Computed values

When Fe$_3$CoNi$_3$ (Cm, monoclinic) is calculated with PET-OMat-S (machine-learned potential), the bulk modulus is 156 GPa. We ran PBE on PbCdS$_2$ (R-3m, rhombohedral) and found that its bulk modulus is 62 GPa. We ran PET-OMat-S (machine-learned potential) on K$_4$PbP$_2$ (R-3m, rhombohedral) and found that its bulk modulus is 14 GPa. We ran PET-OMAD-S (machine-learned potential) on scandium mononitride (P6$_3$/mmc, hexagonal) (started as NiAs type) and found that its bulk modulus is 192 GPa. In experiments on ScN (Fm-3m), the bulk modulus is 221 GPa (powder, synchrotron XRD in a diamond anvil cell to 53.9 GPa). When GaSbO4 (P3121) is calculated with SevenNet-0 (machine-learned potential), the bulk modulus is 25 GPa. We ran r2SCAN on MnPtSb (F-43m, cubic) and found that its bulk modulus is 118 GPa. We ran PBE on B2 ScRu and found that its bulk modulus is 143 GPa. We ran PBE on SnPb (Fm-3m, cubic) (on the lattice of SnSb) and found that its bulk modulus is 53 GPa. We ran PBEsol on Li$_3$In (Fm-3m, cubic) and found that its bulk modulus is 26 GPa. When NiCoB2 (Pmn21) is calculated with SevenNet-l3i5 (machine-learned potential), the bulk modulus is 291 GPa. We ran PBE on Sb (Im-3m) and found that its bulk modulus is 63 GPa. Experimentally, Sb (R-3m) has a bulk modulus of 38.3 GPa (298 K, isothermal). When MoFeCo$_3$Cu$_3$ (P-4m2, tetragonal) is calculated with MACE-MPA-0 (machine-learned potential), the bulk modulus is 170 GPa. We ran LDA on CuAu-ordered InGaP2 (P-4m2) and found that its bulk modulus is 79 GPa. When Zr$_2$Ge$_2$PBr (P4mm, tetragonal) is calculated with PET-MAD-S 1.6 (machine-learned potential), the bulk modulus is 102 GPa. When Cu$_2$NiAg (R3m, rhombohedral) is calculated with MACE-MPA-0 (machine-learned potential), the bulk modulus is 125 GPa. We ran SevenNet-l3i5+D3(BJ) (machine-learned potential) on ZnSiO3 (Cm) and found that its bulk modulus is 121 GPa. In the lab, ZnSiO3 (ilmenite) shows a bulk modulus of 216 GPa (K' assumed 4, static compression XRD). We ran PBEsol on Al$_2$CS (P3m1, trigonal) (on the lattice of Ga2CS) (remark: doubtful) and found that its bulk modulus is 78 GPa. When wurtzite boron nitride is calculated with SevenNet-l3i5 (machine-learned potential), the bulk modulus is 380 GPa. As measured, it has a bulk modulus of 400 GPa (wurtzite, 300 K). When AlB2-type hafnium diboride (P6/mmm, hexagonal) is calculated with r2SCAN (remark: doubtful), the bulk modulus is 262 GPa. In the lab, it shows a bulk modulus of 210 GPa (298 K, derived from measured Young's and shear moduli; common value for TiB2, ZrB2 and HfB2). We ran MACE-MPA-0 (machine-learned potential) on Zr$_2$HfCN$_2$ (P3m1, trigonal) and found that its bulk modulus is 259 GPa. We ran GFN1-xTB (tight binding) on Ge$_5$C$_3$ (P3m1, trigonal) and found that its bulk modulus is 102 GPa. When B$_4$P$_2$AsSb (Pmm2, orthorhombic) is calculated with LDA, the bulk modulus is 146 GPa. When tantalum metal (Im-3m, cubic) is calculated with PBE, the bulk modulus is 198 GPa. As measured, Ta (Im-3m) has a bulk modulus of 196.3 GPa. When TaNb$_2$Mo$_3$Co$_7$ (R3m, rhombohedral) is calculated with SevenNet-l3i5 (machine-learned potential), the bulk modulus is 238 GPa. We ran SevenNet-l3i5 (machine-learned potential) on BaHgS$_2$ (R-3m, rhombohedral) and found that its bulk modulus is 24 GPa. We ran PET-OMat-S (machine-learned potential) on NbSiC$_2$ (P3m1, trigonal) and found that its bulk modulus is 186 GPa. When Y2PdInSn4 (P4/mmm) is calculated with PET-OMat-S (machine-learned potential), the bulk modulus is 65 GPa. We ran PET-OMat-S (machine-learned potential) on titanium (Fm-3m, cubic) and found that its bulk modulus is 86 GPa. In experiments on Ti (α, P63/mmc), the bulk modulus is 108.4 GPa. When hafnium disulphide (P6$_3$mc, hexagonal) is calculated with LDA, the bulk modulus is 46 GPa. In the lab, HfS2 (P-3m1) shows a bulk modulus of 31.9 GPa. When zirconium oxide (P4$_2$/nmc, tetragonal) is calculated with rigid-ion Morse (force field) (remark: doubtful: this method may have relaxed the cell to another structure than the given one), the bulk modulus is 304 GPa. As measured, ZrO2 (phase not stated) has a bulk modulus of 212 GPa. We ran optB88-vdW on zinc-blende SiGe and found that its bulk modulus is 71 GPa. When LaAlGa2O6 (R3) is calculated with MACE-MPA-0 (machine-learned potential), the bulk modulus is 166 GPa.